First-principles data

| compound | space group | system | theory | remark | result | experimental value |
|---|---|---|---|---|---|---|
| iridarsenite (IrAs2) | P21/c | on the r2SCAN structure | G₀W₀@r²SCAN, plus r²SCAN's shift by spin-orbit coupling | - | calculated least direct gap 1.37 eV | - |
| FeGa3 | P42/mnm | at the r²SCAN equilibrium geometry | G₀W₀@r²SCAN | - | calculated least direct gap 0.84 eV | - |
| Ca2CdIrO6 | R-3 | - | r²SCAN | - | calculated least direct gap 0.82 eV; calculated band gap with spin-orbit coupling 0.62 eV | - |
| Na2PaGeTe4 | P2/m | - | r²SCAN+rVV10 | - | calculated least direct gap 0.71 eV | - |
| YbHCl | P4/nmm | - | GW (G₀W₀@r²SCAN) | - | calculated least direct gap 1.55 eV; calculated band gap with spin-orbit coupling 1.19 eV; calculated least direct gap with spin-orbit coupling 1.20 eV | - |
| wurtzite ZnO | P63mc | on the r2SCAN structure | G₀W₀@PBE | - | calculated least direct gap 2.82 eV | band gap 3.37 eV (300 K) |
| Cs2AgSbCl6 double perovskite | Fm-3m | after r2SCAN+rVV10 structural relaxation | evGW0 | - | calculated least direct gap 4.19 eV | - |
| marcasite-type RuSb2 | - | at the r²SCAN equilibrium geometry | G₀W₀@HSE06 | - | calculated least direct gap 0.91 eV | smallest direct gap 0.79 eV (orthorhombic marcasite-type, single crystal, along c, infrared reflectivity) |
| Na2Ti3O7 | P21/m | at the r²SCAN equilibrium geometry | G₀W₀@r²SCAN | - | calculated least direct gap 5.11 eV | optical gap 3.7 eV (pristine, undoped, UV-vis diffuse reflectance) |
| BaErCuS3 | Cmcm | - | GW (G₀W₀@r²SCAN) | 4f levels left out | calculated least direct gap 2.64 eV | - |
| La6TcCl10 | P1 | - | r²SCAN+rVV10 | - | calculated least direct gap 0.38 eV | - |
| Ag2BeSnSe4 | I-42m | - | GW (G₀W₀@HSE06) | - | calculated least direct gap 1.21 eV; calculated band gap with spin-orbit coupling 1.15 eV; calculated least direct gap with spin-orbit coupling 1.15 eV | - |
| Ba2V2Te2O11 | P21/m | on the r2SCAN structure | G₀W₀@r²SCAN | - | calculated least direct gap 5.19 eV | - |
| RhSbSe | P213 | - | GW (G₀W₀@r²SCAN) | - | calculated least direct gap 1.41 eV; calculated band gap with spin-orbit coupling 1.05 eV; calculated least direct gap with spin-orbit coupling 1.39 eV | - |
| KCu3S2 | C2/m | at the r²SCAN equilibrium geometry | G₀W₀@r²SCAN, plus r²SCAN's shift by spin-orbit coupling | - | calculated least direct gap 1.61 eV | band gap 1.46 eV (powder, UV-vis absorption) |
| Cu2Ga2SeS3 | C2 | - | GW (G₀W₀@r²SCAN) | - | calculated least direct gap 1.93 eV; calculated band gap with spin-orbit coupling 1.93 eV; calculated least direct gap with spin-orbit coupling 1.93 eV | CuGaS1.5Se0.5 (alloy, I-42d): band gap 2.29 eV (experimental value quoted from Samanta), optical gap 2.14 eV (temperature not clearly stated, probably 77 K, absorption) |